gadolinium oxyselenide (Gd2O2Se) (space group P63/mmc) was studied in r²SCAN, where its mean atomic volume equals 18 Å³/atom. When Gd2O2Se (P-3m1) is measured, the volume is 17.81 Å³/atom (diffraction).
Cr3Sb(PO4)6 (space group P1) was studied in r²SCAN+U, where its mean atomic volume equals 12 Å³/atom.
CsCePo2 (space group R-3m) was studied in r²SCAN+rVV10, where its mean atomic volume equals 45 Å³/atom.
Within r²SCAN, NaCaBiO3 (space group C2/c) is found to have a mean atomic volume of 14 Å³/atom.
LaNiPt3B (space group P6/mmm) was studied in r²SCAN, where its mean atomic volume equals 16 Å³/atom.
Within r²SCAN+rVV10, KLi2LaI6 (space group R3) is found to have a mean atomic volume of 38 Å³/atom.
Within r²SCAN+rVV10, Fr2RbBiBr6 (space group P21/c) is found to have a mean atomic volume of 42 Å³/atom.
Ba8IrPt2Au (space group Cmmm) was studied in r²SCAN, where its mean atomic volume equals 44 Å³/atom.
Within r²SCAN, calcium hexafluorotitanate (CaTiF6) (space group R-3) is found to have a mean atomic volume of 16 Å³/atom. In the lab, CaTiF6 (R-3m) shows a volume of 16.99 Å³/atom (diffraction).
Within r²SCAN, CaMg3Zn4 (space group Pmma) is found to have a mean atomic volume of 19 Å³/atom.
VFe4Co (space group P4/mmm) was studied in r²SCAN, where its mean atomic volume equals 12 Å³/atom.
Within r²SCAN+rVV10, C13H20BrNO2 (space group P-1) is found to have a mean atomic volume of 9 Å³/atom.